First-principles data

Task: estimate the SevenNet-0+D3(BJ) (machine-learned potential) result for HfPtS2Se2 in Pm, #6 (-3% uniaxial deformation along [010]) (remark: without LO-TO splitting).
Answer: highest-frequency Γ mode without LO–TO splitting 297 cm⁻¹

Task: estimate the r2SCAN result for B2AsSb in P-4m2, #115 (remark: without LO-TO splitting).
Answer: highest-frequency Γ mode without LO–TO splitting 680 cm⁻¹

Q: What does PET-OMat-S (machine-learned potential) give for SrCo2 in Fd-3m, #227 (remark: without LO-TO splitting)?
A: The highest-frequency Γ mode without LO–TO splitting is 174 cm⁻¹.

Task: estimate the PBEsol result for Ge2Si in I-4m2, #119 (biaxially strained by +2% in the (110) plane) (remark: without LO-TO splitting).
Answer: highest-frequency Γ mode without LO–TO splitting 391 cm⁻¹

Q: What does PW91 give for rock-salt CaO in Fm-3m (at 0.5 GPa) (remark: without LO-TO splitting)?
A: The highest-frequency Γ mode without LO–TO splitting is 265 cm⁻¹.
Measurements on CaO (Fm-3m) at ambient pressure find a highest zone-centre phonon of 295 cm⁻¹ (infrared dielectric response).

Task: estimate the SevenNet-l3i5 (machine-learned potential) result for In2Ga3N5 in C2 (remark: without LO-TO splitting).
Answer: highest-frequency Γ mode without LO–TO splitting 604 cm⁻¹

Q: What does PBE give for double perovskite Sr2MgMoO6 in I4/m, #87 (remark: without LO-TO splitting)?
A: The highest-frequency Γ mode without LO–TO splitting is 780 cm⁻¹.

Task: estimate the MACE-MPA-0 (machine-learned potential) result for HfTi2NbN4 in Pmm2, #25 (remark: without LO-TO splitting).
Answer: highest-frequency Γ mode without LO–TO splitting 549 cm⁻¹